First-principles data

2H-zinc(II) sulfide, ε_biax = +3% in the (112̄0) plane | AM05 | volume: 20.1 Å3/atom [observed: unstrained ZnS (P63mc): volume = 19.81 Å³/atom (diffraction)]
rhombohedral Ge₅SSe₃Te [R3m] | SevenNet-l3i5 (machine-learned potential) (remark: doubtful: it relaxed to a cell whose proportions differ from the given one's by over 8%) | lowest Γ-point phonon frequency excluding acoustic modes (imaginary reported as negative): 24.92 cm-1
monoclinic Mg₃Sn₃Se₂Te₄ [C2/m], uniaxial strain ε = +3% along [001] | MACE-MPA-0 (machine-learned potential) | strain energy: 3.272 meV/atom | axial stress under uniaxial loading (tensile positive): 1.186 GPa
tetragonal FeRh₄AuGa₂ [P4/mmm] | DFT (r2SCAN) | enthalpy of formation: -0.39 eV per atom
monoclinic NiSeBr [C2/m] | HLE16 | theoretical direct gap E_g,dir: 0.522 eV
CaTiGe2O7 [C2], +1% biaxial strain in the (001) plane | hybrid DFT (HSE06) | maximum distance from O to its first-shell neighbors: 1.939 Å | ε_⊥ (normal to the (001) plane): -0.986 %
orthorhombic Co₄RhNiAl₆ [Imm2], uniaxial strain ε = -1% along [001] | DFT (r2SCAN) | DOS near E_F (about ±0.4 eV): 0.350 states/eV per atom | spin polarization near the Fermi level: 38.57 % | largest local spin magnetic moment μ_spin: 0.755 μ_B
trigonal mercuric sulfide (HgS) [P3m1] | hybrid DFT (HSE06) | theoretical direct gap E_g,dir: 0.398 eV [observed: HgS (P3121): band gap = 2.0 eV (red form)]
tetragonal tristrontium aluminate (Sr₃Al₂O₆) [I4/mmm], ε_biax = -1.2% in the (100) plane | DFT-PBEsol | electron effective mass m*: 0.57 m_e
monoclinic TiNb₃Co₂Si₄ [C2] | hybrid DFT (HSE06) | volume: 13.8 Å3/atom
monoclinic Sc₄AsTeSeS [P2/m] | DFT-PBEsol | volume: 20.2 Å3/atom
BaCuNiF6 [C2] | hybrid DFT (HSE06) | strong-absorption edge at α = 10 × 10⁴ cm⁻¹: 7.717 eV | spectral reflectance at 589 nm: 3.305 % | 589 nm refractive index: 1.444 | k (589 nm): 0.000 | 193 nm refractive index: 1.533 | k (193 nm): 0.004